First-principles data

CoNiCuSn$_2$ (space group P3m1, trigonal) by DFT-HSE06 → single-crystal elastic constant C33 242.5 GPa, single-crystal elastic constant C44 53.33 GPa, Hill-averaged Poisson ratio 0.306, isotropic aggregate V$_P$ 4.906 km/s, polycrystalline transverse sound velocity 2.595 km/s, elastic Debye temperature θ$_D$ 346.4 K
Cu$_2$GaSi (space group P4/mmm, tetragonal) by SCAN+rVV10 → near-Fermi-level density of states (DOS, window half-width ≈ 0.2 eV) 0.323 states/eV per atom
CuInSiS$_4$ (space group I$\bar{4}$, tetragonal), (001)-plane biaxial strain: +0.5% by vdW-DF-cx → calculated minimum direct band gap 1.646 eV
BeHg$_2$STe$_2$ (space group P6$_3$mc, hexagonal) by SCAN (remark: doubtful: it includes the strain energy of another functional's geometry) → formation energy per atom -0.26 eV per atom
SrCr$_2$C$_2$ (space group I4/mmm, tetragonal), biaxially strained by +1% in the (001) plane, cell otherwise fixed by vdW-DF-cx → near-Fermi-level density of states (DOS, window half-width ≈ 0.2 eV) 0.898 states/eV per atom, largest atomic spin magnetic moment 0.001 μB, energy relative to the unstrained structure 1.478 meV per atom, mean biaxial stress (tension positive) 1.997 GPa
elpasolite K$_2$NaInF$_6$ by LDA+SOC → volume 14.6 Å^3/atom
Al6P3As2Sb (space group Pmm2) by EV93 (remark: doubtful) → harmonic average of the effective mass of holes over crystal directions 0.407 mₑ
Cu2Au2Ag (space group C2/c), +0.75% biaxial strain in the (001) plane by EAM (force field) → volume 15.2 Å^3/atom
ordered InP$_{0.5}$As$_{0.5}$ (space group P3m1, trigonal), biaxially strained by +2.4% in the (0001) plane, cell otherwise fixed by DFT-PBEsol → calculated E$_{gap}$ 0.00 eV
Y2ScInN4 (space group Cmmm) by DFT-PBEsol → electron effective mass m* 0.25 mₑ
TaZn (space group P4/mmm, tetragonal) by DFT-PBEsol → bulk elastic modulus 173 GPa
Y4Ir2AgAuC2 (space group I4/mmm) by rMS-RPBEl (remark: doubtful: the cell and its end members may not have kept one structure) → mixing energy relative to Y$_2$IrAuC and Y$_2$IrAgC in the P4/mmm structure -0.910 meV per atom
PtPbO₄ (space group Cmmm), lattice fixed to that of SnPtO₄ by DFT-HSE06 (remark: doubtful) → calculated minimum direct band gap 0.523 eV
ordered Ba$_{0.5}$Sr$_{0.5}$F (space group R$\bar{3}$m, rhombohedral), biaxially strained by +3% in the (0001) plane, cell otherwise fixed by r2SCAN-L → near-Fermi-level density of states (DOS, window half-width ≈ 0.2 eV) 0.257 states/eV per atom, ⟨v$_F$⟩ 2.670 10⁵ m/s, energy relative to the unstrained structure 10.62 meV per atom, mean biaxial stress (tension positive) 2.307 GPa
Ag$_4$BC (space group P4/mmm, tetragonal) by HISS (remark: without LO-TO splitting) → highest-frequency Γ mode without LO–TO splitting 305 1/cm
delafossite AgAlO$_2$ (space group R$\bar{3}$m, rhombohedral), (0001)-plane biaxial strain: +1.6% by DFT-PBEsol → volume 11.3 Å^3/atom [experiment: unstrained AgAlO2 (P63/mmc): volume = 11.09 Å³/atom (diffraction)]
Al4N3Sb (space group Cm) by DFT-PBEsol → volume 14.8 Å^3/atom
Al7PAs6 (space group R3m) by PET-OMat-S (machine-learned potential) → formation energy per atom -0.50 eV per atom
NaYOsH$_6$ (space group F$\bar{4}$3m, cubic), P = 8 GPa by DFT-HSE06 → calculated E$_{gap}$ 4.25 eV
AgAuCuPSe4 (space group I-4) by DFT-PBEsol (remark: doubtful: the cell and its end members may not have kept one structure) → mixing energy relative to Ag$_2$CuPSe$_4$ and Au$_2$CuPSe$_4$ in the I$\bar{4}$ structure -0.723 meV per atom
FrNa$_2$AsSe$_4$ (space group I$\bar{4}$2m, tetragonal) by DFT-PBEsol → lowest ω$_{opt}$(Γ) (< 0 if imaginary) 23.98 1/cm
SnBaN₂ (space group P4/nmm), lattice fixed to that of BaTiN₂ by DFT-PBEsol → lowest ω$_{opt}$(Γ) (< 0 if imaginary) 94.40 1/cm
Sc$_5$InN$_6$ (space group Pmmm, orthorhombic) by TASK (remark: doubtful) → electron effective mass m* 0.34 mₑ
In$_2$AlP$_2$As (space group I$\bar{4}$m2, tetragonal), (001)-plane biaxial strain: -1.6% by DFT-PBEsol → energy relative to the unstrained structure 3.834 meV per atom, mean biaxial stress (tension positive) -1.581 GPa
Ru$_2$Al$_3$ (space group I4/mmm, tetragonal), strained +2.25% in shear between [100] and [001] by DFT-r2SCAN → lowest ω$_{opt}$(Γ) (< 0 if imaginary) 147.5 1/cm
Cd$_4$ZnS$_4$Te (space group Imm2, orthorhombic) by DFT-HSE06 → calculated minimum direct band gap 1.402 eV
Mg$_2$PbSiSb$_4$ (space group I$\bar{4}$, tetragonal), (001)-plane biaxial strain: -1.6% by optB88-vdW → volume 33.5 Å^3/atom
Ag$_2$CdSiS$_2$Te$_2$ (space group Fmm2, orthorhombic) by DFT-HSE06 → density 5.208 g/cm³, average nearest-neighbor distance ⟨d$_{NN}$⟩ 2.412 angstrom, cell length a 8.241 angstrom, b-axis lattice constant 8.655 angstrom, length of lattice vector c 12.08 angstrom, average distance between Ag and its 4 nearest neighbours 2.685 angstrom
Ga$_3$P$_2$Sb (space group I$\bar{4}$m2, tetragonal), P = 6 GPa by DFT-r2SCAN → volume 21.3 Å^3/atom
HfTi$_2$Cu$_2$NiAl$_3$ (space group Amm2, orthorhombic) by r2SCAN+rVV10 → volume 14.8 Å^3/atom
Hf$_2$ZrGeO$_8$ (space group I$\bar{4}$, tetragonal) by MACE-MPA-0 (machine-learned potential) → formation energy per atom -3.19 eV per atom
TaNb$_2$ (space group Cmmm, orthorhombic) by PET-MAD-S 1.6 (machine-learned potential) → volume 18.2 Å^3/atom